ScSb (scandium monoantimonide) in #194
functional: Meep, on r2SCAN+rVV10
WGP ER (λ = 193 nm): 16.9 dB
pass-axis transmittance of the wire grid at 193 nm: 29 %

HgGeS in #59
functional: r2SCAN+rVV10
G-modulus: 9 GPa
Young's modulus: 25 GPa

uklonskovite (NaMg(SO$_{4}$)F·2H$_{2}$O)
functional: strained cells' stresses (r2SCAN)
longitudinal modulus M passed to AMSET: 81 GPa

Ba$_{2}$CaBi$_{2}$ in #36
functional: r²SCAN
formation energy: -1.2 eV atom⁻¹

GaAlTe$_{3}$ in #9
functional: r2SCAN+rVV10
compression modulus: 31 GPa

CrSbO$_{4}$ (chromium antimonate) in #65
functional: r2SCAN+U
compression modulus: 222 GPa

Ra$_{3}$Mo$_{2}$O$_{9}$ in #167
functional: r²SCAN
κ$_{ph}$,a (300 K, r2SCAN BTE): 1.03 W/(m·K)
phonon thermal conductivity along b at 300 K from r²SCAN Boltzmann transport calculations: 1.03 W/(m·K)
c-axis lattice thermal conductivity at 300 K from the Boltzmann transport equation with r2SCAN: 1.19 W/(m·K)
phonon mean free path at which the normalized cumulative κ$_{L}$ reaches 0.5 (BTE with r2SCAN, T = 300 K): 8.6 nm
Tr(κ$_{L}$)/3 of the isotopically pure material at 300 K (BTE, r2SCAN functional): 1.09 W/(m·K)
relative weight of four-phonon processes in the scattering of heat-conducting phonons at 300 K (r2SCAN Boltzmann transport): 27.6 %

HoZnIn$_{5}$ (111) in #123
functional: r2SCAN+rVV10
surface formation energy: 0.7 J/m²

weberite calcium pyroantimonate
functional: r²SCAN
remark: without LO-TO splitting
highest-frequency Γ mode without LO–TO splitting: 837 cm⁻¹

BaGa$_{2}$SiS$_{6}$ in #1
functional: DD-r2SCANH with spin-orbit coupling
theoretical band gap: 4.3 eV
experimental value: BaGa2SiS6 (alloy, R3): band gap 3.75 eV

Ti$_{3}$V$_{2}$Si$_{3}$ in #193
functional: r²SCAN
crystallographic density D$_{x}$: 4.79 g/cc
decomposition energy ΔE$_{d}$ (compound minus competing phases): -33 meV atom⁻¹
DOS at the Fermi level: 0.44 per eV per atom

Sr$_{4}$Te$_{3}$ in #166
functional: r²SCAN
formation energy: -1.7 eV atom⁻¹

zinc orthosilicate phase III
functional: Boltzmann equation in r2SCAN
Wigner coherence term as a fraction of the total lattice thermal conductivity at 300 K (r2SCAN, Boltzmann transport): 1.90 %
r2SCAN Boltzmann-transport lattice thermal conductivity anisotropy (highest/lowest direction) at 300 K: 1.45
smallest principal value of the lattice thermal conductivity tensor at 300 K from the Boltzmann transport equation with r²SCAN: 8.83 W/(m·K)
average frequency-normalised phonon linewidth at 300 K (Boltzmann transport, r2SCAN): 1.25 %
lattice thermal conductivity (κ$_{xx}$ + κ$_{yy}$ + κ$_{zz}$)/3 at 300 K (r2SCAN, BTE): 11.46 W/(m·K)

B11 ZrAg
functional: r²SCAN
crystallographic density D$_{x}$: 8.26 g/cc
decomposition energy ΔE$_{d}$ (compound minus competing phases): -27 meV atom⁻¹
cohesive energy: 4.40 eV atom⁻¹
DOS at the Fermi level: 0.55 per eV per atom

K2GeSi6O15 in P-1
functional: r²SCAN
high-frequency dielectric constant ε$_{∞}$ (r2SCAN): 2.52

Ag$_{2}$ZnSiTe$_{4}$ in #121
functional: AMSET without the carriers' screening of phonons (r2SCAN's bands fitted to HSE06's, with spin-orbit coupling)
AMSET electron drift mobility at T = 300 K: 845 cm² V⁻¹ s⁻¹
(S²σ)_max (n-type, T = 300 K, AMSET): 8.4 μW/(cm K²)
AMSET-predicted Seebeck coefficient α at 300 K for 10¹⁹ cm⁻³ electron doping: -120 μV K⁻¹
zT_max (n-type, 300 K, assumed κ$_{lat}$): 0.16
electron mobility μ$_{e}$ at 300 K along the second-highest-mobility axis (AMSET): 886 cm² V⁻¹ s⁻¹
1/τ$_{POP}$ (electrons, pure crystal, 300 K): 14.6 per ps

CaPd$_{2}$Si in #62
functional: r2SCAN, quasi-harmonic to first order
α$_{V}$/3 at 300 K (r2SCAN): 13.3 ppm/°C
average linear thermal expansion coefficient from 300 to 1000 K calculated with r2SCAN: 14.01 ppm/°C
Grüneisen γ (300 K, r²SCAN): 1.90
r2SCAN thermal pressure coefficient at 300 K: 4.19 MPa/K

Dy1 K1 Te2 in R3̄m
functional: DD-r2SCANH
remark: 4f levels left out
theoretical band gap: 2.5 eV

Li$_{2}$Cd$_{5}$O$_{5}$ in #12
functional: r²SCAN
G-modulus: 38 GPa
Young's modulus: 101 GPa

K$_{3}$GaS$_{3}$ in #14
functional: HSE06
theoretical lowest direct bandgap: 4.01 eV
theoretical E$_{g}$ (with SOC): 3.89 eV

K$_{3}$Cu(CN)$_{4}$ (potassium tetracyanidocuprate(I)) in #161
functional: r2SCAN+rVV10
crystallographic density D$_{x}$: 2.15 g/cc
decomposition energy ΔE$_{d}$ (compound minus competing phases): 63 meV atom⁻¹
cohesive energy: 5.08 eV atom⁻¹
experimental value: density 2.03 g/cm³

VFe (111) in #227
functional: r²SCAN
surface formation energy: 2.4 J/m²

Mn2VO5 in C2/m
functional: r2SCAN+U
G-modulus: 27 GPa
Young's modulus: 71 GPa

Co4Ni3 in R3, (0001) surface
functional: r2SCAN+rVV10
surface formation energy: 2.6 J/m²